Computed values

Crystal	Symmetry	System	Method	Remark	Calculated bandgap energy [eV]	expt.
O6PbSr2Zr	#225	-	r2SCAN	-	3.16	-
Ca3CdCl12Rb4	#229	uniaxial ε_[001] = +1.5%, ε⊥ = 0	HSE06@PBE	-	6.10	-
AlCu4In3O8	#12	(001)-plane biaxial strain: -1.5%	PBEsol	-	0.56	-
Ag6CrGeS8	#6	(010)-plane biaxial strain: +2%	r2SCAN	-	0.22	-
fluorite-type SrCl2	Fm-3m	-1% biaxial strain in the (001) plane	r2SCAN+D3(BJ)-ATM	-	5.94	unstrained SrCl2 (Fm-3m): band gap 7.5 eV
ScBa2Ag3O7	Pmmm	at 8 GPa	PBE	-	0.00	-
Hf3Zr	Pmm2	-	WC	-	0.00	-
CrInO8V2	#12	-3% biaxial strain in (001), no Poisson relaxation	PBEsol	-	0.95	-
α-P2W	-	uniaxial strain ∥ [010]: -1.6%	SCAN	-	0.00	unstrained P2W (Cmc21): band gap 0 eV (a metal, no gap)
LuO3Y	#156	(0001)-plane biaxial strain: -3%	RPBE	-	4.40	-
Li7Sn2	Cmmm	+0.5% uniaxial strain along [010]	PBEsol	-	0.00	-
FeTe2Zn	#160	-	PBEsol	not the ground state	0.00	-